DFT results

## rock-salt NaF in Fm-3m
r²SCAN results
volume: 12.0 Å3/atom
experimental value: volume 12.44 Å³/atom (303 K, diffraction)